- CoNi5 (P4/mmm, #123): r2SCAN-L volume per atom 10.7 Å^3/atom
- rocksalt burnt lime, (111)-plane biaxial strain: -2%: r2SCAN volume per atom 13.5 Å^3/atom [measured: unstrained CaO (Fm-3m): volume = 13.91 Å³/atom (diffraction)]
- Ba2ZrSnO6 (Fm-3m, #225): PBEsol volume per atom 14.3 Å^3/atom
- InB4NAs4 (R3m, #160), (10-10)-plane biaxial strain: +2.4%: vdW-DF2 volume per atom 16.0 Å^3/atom
- TaMo (Imma, #74): MACE-MPA-0 (machine-learned potential) volume per atom 16.8 Å^3/atom
- AgBiSTe (R3m, #160): PET-OMAD-S (machine-learned potential) volume per atom 24.5 Å^3/atom
- Tl2Ga2AlN5 (R3m, #160): r2SCAN+SOC volume per atom 13.4 Å^3/atom
- Bi2Te3 (dibismuth tritelluride) (R-3c, #167): LDA volume per atom 36.7 Å^3/atom [measured: Bi2Te3 (R-3m): volume = 33.95 Å³/atom (diffraction)]
- BaIr (R-3m), at 4 GPa: PBEsol volume per atom 26.8 Å^3/atom
- Fr2KInH2F4 (I4/mmm): PBEsol volume per atom 19.8 Å^3/atom
- Hf3Si2 (P4/mbm, #127), (001)-plane biaxial strain: +1%: HSE06 volume per atom 18.3 Å^3/atom
- SrCa3Ga2 (P4mm): r2SCAN+SOC volume per atom 31.8 Å^3/atom